crystal  space group  lab value  functional  result
LiMgO4V  No. 63  band gap 3.43 eV (powder, UV-Vis diffuse reflectance)  HSEsol  calculated band gap 5.2 eV
cubic CaO3Zr  -  CaO3Zr (Pnma): formation enthalpy -1765.2 kJ/mol (298 K)  optB86b-vdW  formation energy -3.3 eV/atom
FePS3  No. 12  -  BEEF-vdW  formation energy -0.3 eV/atom
P2S6Sn2  No. 7  -  BEEF-vdW  formation energy -0.4 eV/atom
C14 LaOs2  -  -  revPBE+D3  spin moment of Os 0.00 μB
orthorhombic LuFeO3  Pnma  optical gap 2.06 eV (taking the gap as direct, at an unstated temperature, from a Tauc plot of absorbance, on a powder)  r2SCAN+rVV10  calculated band gap 1.7 eV
spinel Cr2O4Zn  -  -  DFT-PBE  isotropic shear modulus 64.9 GPa; isotropic Young's modulus 174 GPa; isotropic Poisson's ratio 0.337; elastic constant C11 250 GPa; elastic constant C12 142 GPa; elastic constant C13 142 GPa
beta-Ge3N4  -  a = 8.032 Å (powder diffraction)  PBE0  lattice constant a 8.034 Å; lattice constant c 3.078 Å